First-principles data

| Crystal | Symmetry | Case | Functional | Remark | Result | measured |
|---|---|---|---|---|---|---|
| Na6CS | P-6m2 | - | DFT-LDA | - | N(E) within ~0.2 eV of EF 0.207 states/eV per atom | - |
| SnGe7Si2 | R3m | +1% biaxial strain in the (0001) plane | GFN1-xTB (tight binding) | - | N(E) within ~0.2 eV of EF 0.049 states/eV per atom | - |
| Mo | Im-3m | - | r2SCAN meta-GGA | - | N(E) within ~0.2 eV of EF 0.560 states/eV per atom; mean Fermi speed 8.602 10⁵ m/s | - |
| BaPd2Sb2 | P4/mmm | on the lattice of BaPd2As2 | LDA (VWN) | - | N(E) within ~0.2 eV of EF 0.270 states/eV per atom | - |
| HfTiBN | R3m | - | GGA-PBE | - | N(E) within ~0.2 eV of EF 0.223 states/eV per atom; mean Fermi speed 4.178 10⁵ m/s | - |
| WC-type ZrTe | - | (0001)-plane biaxial strain: +1.5% | revPBE | doubtful | N(E) within ~0.2 eV of EF 0.179 states/eV per atom | - |
| B2 AlRu | Pm-3m | [110] axis strained uniaxially by +1.2% | GGA-PBE | - | N(E) within ~0.2 eV of EF 0.810 states/eV per atom; mean Fermi speed 5.439 10⁵ m/s; energy difference ΔE with respect to the unstrained lattice 1.735 meV/atom; uniaxial normal stress (compression negative) 3.354 GPa | - |
| Ag2Ba2CSe | P-6m2 | under an applied pressure of 0.5 GPa | RPBE | doubtful | N(E) within ~0.2 eV of EF 0.083 states/eV per atom | - |
| MnRuAs | P-62m | -3% biaxial strain in the (0001) plane | GGA-PBEsol | - | N(E) within ~0.2 eV of EF 0.653 states/eV per atom; spin polarisation near the Fermi level 8.05 %; largest local magnetic moment (spin contribution) 3.308 μB; energy difference ΔE with respect to the unstrained lattice 25.56 meV/atom; average in-plane normal stress (+ tensile, − compressive) -9.333 GPa | - |
| NiPtFeCr | P4mm | - | WC | - | N(E) within ~0.2 eV of EF 0.982 states/eV per atom; mean Fermi speed 2.696 10⁵ m/s; spin polarisation near the Fermi level -13.88 %; largest local magnetic moment (spin contribution) 2.768 μB | - |
| FeSi | P6_3/mmc | starting from the NiAs-type structure | r2SCAN meta-GGA | - | N(E) within ~0.2 eV of EF 0.871 states/eV per atom; mean Fermi speed 3.857 10⁵ m/s | - |
| CoPd2Si6 | Immm | - | DFT-LDA | - | N(E) within ~0.2 eV of EF 0.242 states/eV per atom | - |
| Ti | P6/mmm | - | r2SCAN meta-GGA | - | N(E) within ~0.2 eV of EF 0.801 states/eV per atom; mean Fermi speed 2.162 10⁵ m/s; Voigt–Reuss–Hill shear modulus 71.36 GPa; Young's modulus E in the Hill approximation 178.9 GPa; C11 213.9 GPa; C12 85.30 GPa | shear modulus 60 GPa (polycrystal, resonant ultrasound), Young's modulus 152 GPa (polycrystal, resonant ultrasound), C11 178.9 GPa (300 K, measured polycrystal stiffness), C12 90.2 GPa (300 K, measured polycrystal stiffness) |
| TaSi3C4 | P3m1 | - | DFT-LDA | - | N(E) within ~0.2 eV of EF 0.365 states/eV per atom | - |
| RhHf2 | I4/mcm | - | AM05 | - | N(E) within ~0.2 eV of EF 1.181 states/eV per atom | - |
| V2Ti3N5 | R-3m | under an applied pressure of 10 GPa | AM05 | doubtful | N(E) within ~0.2 eV of EF 0.490 states/eV per atom | - |
| GaCuAg | R3m | - | LAK | doubtful | N(E) within ~0.2 eV of EF 0.287 states/eV per atom | - |
| SrAuH3 | Pm-3m | - | SCAN | - | N(E) within ~0.2 eV of EF 0.128 states/eV per atom | - |
| CuGe2SnO5 | P3m1 | +1.5% uniaxial strain along [1-100], other dimensions held | DFT-LDA | - | N(E) within ~0.2 eV of EF 0.293 states/eV per atom | - |
| Ag2Te | Cmce | - | WC | - | N(E) within ~0.2 eV of EF 0.114 states/eV per atom | - |
| B2 AlNi | Pm-3m | at the lattice parameters of NiMn | RPBE | - | N(E) within ~0.2 eV of EF 0.452 states/eV per atom; mean Fermi speed 6.997 10⁵ m/s; largest local magnetic moment (spin contribution) 0.000 μB | - |
| NbFeS4 | P-6m2 | - | GGA-PBEsol | - | N(E) within ~0.2 eV of EF 0.675 states/eV per atom; spin polarisation near the Fermi level -14.31 %; largest local magnetic moment (spin contribution) 1.364 μB | - |
| GaBNAs | P3m1 | - | rev-vdW-DF2 | - | N(E) within ~0.2 eV of EF 0.234 states/eV per atom; mean Fermi speed 9.654 10⁵ m/s | - |
| Pb2FeNbO6 | P4/mmm | on the lattice of Ba2FeNbO6 | GGA-PBEsol | - | N(E) within ~0.2 eV of EF 0.264 states/eV per atom; spin polarisation near the Fermi level -49.07 %; largest local magnetic moment (spin contribution) 3.480 μB | unstrained PbFe0.5Nb0.5O3 (alloy, rhombohedral perovskite, R3): ordered moment 2.55 μB (polycrystal, for Fe, 4.2 K, neutron diffraction) |